DFT results

At the HSE06 level, orthorhombic InAg₂F₅ in #63 (+1% biaxial strain in the (010) plane, other dimensions held) shows a calculated smallest direct gap of 3.131 eV.
At the HSE06 level, AgInSe2 in P42/m (-0.5% uniaxial strain along [100]) shows a calculated smallest direct gap of 3.549 eV, a hole mass (harmonic mean over directions) of 1.063 m_e, an energy relative to the unstrained cell of 0.051 meV/atom and a uniaxial stress, positive in tension of -0.036 GPa. Experimentally, unstrained AgInSe2 (I-42d) has a band gap of 1.2 eV (polycrystal, 295 K, optical transmittance).